PBEsol predicts that Ti2CoCu in P4/mmm has a density of states within about 0.2 eV of the Fermi energy of 1.277 states/eV per atom, an average Fermi velocity of 2.403 10⁵ m/s and an electron spin polarization in an energy window around EF of -0.29 %. RPBE predicts that Sn2STe in P4/mmm (at 1 GPa) has a volume per atom of 29.6 Å³/atom. GFN1-xTB (tight binding) predicts that zinc-blende aluminum phosphide (+2% biaxial strain in the (001) plane) has a volume per atom of 21.9 Å³/atom. PBE+U predicts that Ba3CoIrO6 in C2/c, #15 has a lattice parameter a of 9.637 Å, a cell length b of 10.13 Å, a unit cell dimension c of 7.074 Å and a lattice parameter β (conventional cell) of 93.60 °. PBEsol gives niobium arsenide in I4_1md, #109 a bulk modulus B0 of 170 GPa. Experimentally, NbAs (I41md) has a bulk modulus of 180 GPa (tetragonal, high-pressure XRD). LDA predicts that cubic PbHfO3 in Pm-3m has a calculated band gap of 2.35 eV. Experiment gives PbHfO3 (perovskite, Pbam) a band gap of 3.4 eV (optical measurement). WC predicts that Ta2AuPd in Pmmm, #47 has a calculated band gap of 0.00 eV. PBEsol gives C15 ScAl2 (at 5 GPa) a density of states within about 0.2 eV of the Fermi energy of 0.604 states/eV per atom.